Simulation summary

AuInGa4Se8 (space group #111) | PBEsol0 | computed E_g (direct): 1.701 eV
C18H4Cl4As4S4 (space group #2), under 2 GPa pressure | r²SCAN+D3(BJ) (remark: doubtful: two programs disagree under rVV10) | unit cell dimension c: 9.864 angstrom
Sc4AsTe4 (space group #12) | DFT-r2SCAN | bulk modulus B_0: 52 GPa
Cu3Au-type ZrIr3 | DFT-r2SCAN | atomic volume: 15.5 Å³ per atom [experiment: volume 15.33 Å³/atom (diffraction)]